Calculated properties

inverse perovskite lithium barium fluoride by HSE06 => computed lowest direct bandgap 8.75 eV; vs measured: band gap 9.8 eV
LiNbO2F2 (P21/c) by HSE06 => computed lowest direct bandgap 5.23 eV, computed band gap including spin-orbit coupling 5.12 eV
Sm3TaO7 (Cmcm) by PBE0 (remark: 4f levels left out) => computed lowest direct bandgap 5.84 eV
2H-tungsten ditelluride by HSE06 => computed lowest direct bandgap 1.33 eV, computed band gap including spin-orbit coupling 0.99 eV; vs measured: WTe2 (6-layer polytype, Pmn21): band gap 0.03 eV (film, doped, 2 layers, 10 K, ARPES)
niobium pentoxide (Pnma) by HSE06 => computed lowest direct bandgap 4.09 eV; vs measured: Nb2O5 (orthorhombic, Pbam): band gap 3.5 eV
NaYTe2 (R-3m) by r²SCAN+rVV10 => computed lowest direct bandgap 2.49 eV
wurtzite beryllium sulfide (P63mc) by HSE06 => computed lowest direct bandgap 6.22 eV
NaMgB13C (Ima2) by r²SCAN+rVV10 => computed lowest direct bandgap 2.22 eV